[DFT (r2SCAN)] AgMg2GaSe4 (I-42m): minimum optical phonon frequency ω_min at the Γ point (imaginary modes negative) = 46.95 cm^-1
[DFT (r2SCAN)] chalcopyrite CuGaS2 (I-42d): B_0 = 86 GPa [experiment: bulk modulus = 96 GPa]
[DFT (r2SCAN)] cubic LiCa4P3N6 (Im-3m): mean density of states in a window of roughly ±0.4 eV centred on E_F = 0.347 states/eV per atom
[DFT (PBEsol)] tetragonal Mn2FeAl (P4/mmm): elastic stiffness c12 = 62.45 GPa, elastic stiffness c13 = 164.2 GPa, elastic stiffness c33 = 210.9 GPa, elastic stiffness c44 = 180.4 GPa, largest on-site spin moment = 1.825 μB, Poisson's ratio (Voigt–Reuss–Hill average) = 0.276